Simulation summary

When MnS (F-43m) at ambient pressure is measured, the volume is 21.95 Å³/atom (diffraction). According to DFT-PBEsol, gamma-MnS [P63mc] (at 0.5 GPa) (remark: not the ground state) has a volume of 21.0 Å³/atom.
In experiments on LiCoF4 (P21/c), the ordered moment is 3.62 μB (for Co, at 2 K, by neutron diffraction, on a powder). According to DFT-PBEsol, LiCoF4 [Cmmm] (remark: not the ground state) has a largest spin moment on one atom of 3.044 μB.
According to r²SCAN+SOC, Mg3Pd4Al [No. 139] has a density of states within about 0.2 eV of the Fermi level of 0.373 states/eV per atom.
At the r²SCAN+rVV10 level, Ga7PAs6 [No. 160] shows a hole mass (harmonic mean over directions) of 0.142 m_e.
At the rMS-RPBEl level, TaNbAu8Ag2 [P4/mmm] (+1.5% uniaxial strain along [001], other dimensions held) shows a density of states within about 0.4 eV of the Fermi level of 0.461 states/eV per atom.
At the DFT-PBEsol level, Mg3Hg2S5 [I-4m2] shows a formation energy of -0.91 eV/atom.
Experiment gives PdSi (Pnma) at ambient pressure a volume of 14.51 Å³/atom (diffraction). At the revTPSS level, orthorhombic palladium monosilicide (at 3 gigapascals) shows a volume of 14.3 Å³/atom.
According to DFT-PBEsol, MnNi12Ag3 [No. 123] has a density of 9.661 g/cm³, a mean distance to the nearest neighbour of 2.513 Å, a lattice constant a of 3.596 Å, a lattice constant c of 14.39 Å and a mean distance from the Mn site to its 12 nearest neighbours of 2.490 Å.